Simulation summary

[MS2] ScNiBi intermetallic [No. 216], in the unit cell of YNiBi: largest atomic spin magnetic moment = 0.000 μB
[r2SCAN] SnCN2 [R-3m]: atomic volume = 16.2 Å³/atom
[PBEsol] rock-salt SrS [Fm-3m]: atomic volume = 26.6 Å³/atom [experimental value: volume 27.27 Å³/atom (diffraction)]
[PET-MAD-S 1.6 (machine-learned potential)] calcium magnesium sulfide CaMg3S4 [No. 221]: direction-averaged lattice contribution to the thermal conductivity at room temperature = 7.828 W/m·K, average κL at room temperature (isotopically pure) = 7.947 W/m·K
[PBEsol] SiS2 (silicon(IV) sulfide) [No. 92]: harmonic mean of the directional hole effective masses = 0.664 m_e, isotropic shear modulus μ (Hill approximation) = 20.99 GPa, E_VRH = 49.76 GPa, elastic modulus C11 = 64.37 GPa, elastic modulus C12 = 6.59 GPa
[PET-OMAD-S (machine-learned potential)] La2O2Te (lanthanum oxytelluride) [No. 139], (001)-plane biaxial strain: +4.5%, cell clamped out of plane: E_strain = 38.07 meV per atom, mean in-plane stress (negative in compression) = 5.824 GPa
[TPSS] MgAgSn [F-43m], on the lattice of MgCuSn: computed E_gap = 0.00 eV
[PBEsol] zirconium tantalum carbide ZrTa2C3 [No. 71]: computed E_gap = 0.00 eV
[PET-OMat-S (machine-learned potential)] Ga2CS [No. 194]: lowest zone-center optical phonon frequency (negative if imaginary) = -25.04 1/cm
[LDA] magnesium zinc oxide MgZn2O3 [No. 139], uniaxial ε_[001] = -2.25%, ε⊥ = 0: E_strain = 5.117 meV per atom, uniaxial tensile stress (negative in compression) = -7.770 GPa
[RPBE] rhombohedral elemental antimony [No. 166] (remark: doubtful): mean density of states in a window of roughly ±0.4 eV centred on EF = 0.158 states/eV per atom
[PBEsol] antiperovskite Ti3InC [Pm-3m]: mean density of states in a window of roughly ±0.2 eV centred on EF = 0.673 states/eV per atom, orientationally averaged unscreened plasma frequency = 2.832 eV, mean ρ0 × λ over crystal directions = 16.09 10⁻¹⁶ Ω m²